Simulation summary

HSE12s gives Cu2Ga4Sc [R-3m] a theoretical electronic band gap of 0.00 eV.
PBEsol+D3 gives AlBCu2S4 [I-4] a theoretical electronic band gap of 1.81 eV.
r2SCAN+rVV10 gives AlCo3Mn2 [Cmmm] (+2.25% (100) biaxial strain) a theoretical electronic band gap of 0.00 eV.
revTPSS gives KLaS2 [R-3m] a theoretical electronic band gap of 2.73 eV. In the lab, KLaS2 (R-3m) shows a band gap of 3.82 eV (doped, band edge in photoluminescence excitation).